First-principles data

r2SCAN+rVV10 run on ScSbO₃ in R3m finished: mean atomic volume = 14.6 Å³/atom
r2SCAN+rVV10 run on Cs₈Hf₅O₂H₂F₃₀ in P-1 finished: crystal density = 5.32 g/cm3, formation energy ΔE_cp relative to the most competing phases = 115 meV per atom, cohesive energy = 4.99 eV/atom
r2SCAN+U run on CaCu2O4 in I41/a finished: mean atomic volume = 10.9 Å³/atom
Boltzmann equation in PET-OMat, on a structure that the potential relaxed and DFT didn't run on NiAu2O4 in R-3m, temperature: 300, grain: 50 finished: mean phonon thermal conductivity κ_ph at 300 K and 50 nm grain size from the Boltzmann transport equation with a machine-learned interatomic potential = 2.50 W/(m·K)
r2SCAN run on SiO₂ in Fdd2 finished: mean atomic volume = 13.1 Å³/atom; vs lab value: SiO2 (P3121): volume = 12.58 Å³/atom (diffraction)
r2SCAN run on GeS₂ in P-4m2 finished: mean atomic volume = 23.9 Å³/atom; vs lab value: GeS2 (I-42d): volume = 22.88 Å³/atom (diffraction)
r2SCAN+rVV10 run on ScOI in Pmmn finished: net spin moment = 0.00 Bohr magnetons per atom
HSE06 run on LiLa₃Ti₂O₉ in P2₁/c finished: net spin moment = 0.00 Bohr magnetons per atom
HSE06 run on PtGeS in Pca2₁ finished: mean atomic volume = 16.9 Å³/atom
HSE06 run on ZnAu₂SiTe₄ in I-4 finished: calculated band gap = 0.64 eV
HSE06+D3 run on HgBeTe₂ in I-42d finished: calculated band gap = 1.89 eV
r2SCAN run on LiCaCuSiS₄ in Pc (remark: without LO-TO splitting) finished: top zone-centre optical mode = 542 cm⁻¹
r2SCAN run on CaMnSiS₄ in C2/c finished: maximum local magnetic moment = 4.23 Bohr magnetons, spontaneous magnetization = 0.00 T, ferromagnetic stabilization energy relative to the lowest competing magnetic order = -12.1 meV per magnetic atom
r2SCAN run on Li3CaSbO5 in P-1, (010) surface finished: E_surf = 0.75 J m⁻²
r2SCAN, Reuss's bound at 300 K run on YVO4 in I41/amd finished: B_R (300 K, r2SCAN) = 133.1 GPa; vs lab value: bulk modulus = 138 GPa
rev-vdW-DF2 run on GeSe in Cmcm finished: net spin moment = 0.00 Bohr magnetons per atom
r2SCAN+rVV10 run on Hf3TeSe2 in P-62m finished: crystal density = 11.10 g/cm3, formation energy ΔE_cp relative to the most competing phases = 29 meV per atom, cohesive energy = 5.82 eV/atom, density of states at the Fermi level = 0.08 per eV per atom
r2SCAN with the gap of HSE06, with independent particles run on CaPd3Ti4O12 in Im-3 finished: film extinction coefficient at 193 nm = 1.77, refractive index n of the film at 193 nm = 2.39
r2SCAN run on V₅C₂ in C2/c finished: electron-phonon resistivity at 300 K = 74.4 μΩ-cm
r2SCAN+U run on NiTi₂O₅ in C2/c finished: mean atomic volume = 10.5 Å³/atom
r2SCAN+rVV10 run on HgZnBe₂Te₄ in I-4 finished: net spin moment = 0.00 Bohr magnetons per atom
DD-RSH-CAM with spin-orbit coupling run on CsNaCaI3Br in Cmc21 finished: calculated band gap = 5.56 eV
HSEsol run on pyrite-type MgTe₂ in Pa-3 finished: static ε_r = 12.0
r2SCAN run on Sn5TeS4 in Cc finished: heat of formation = -0.42 eV/atom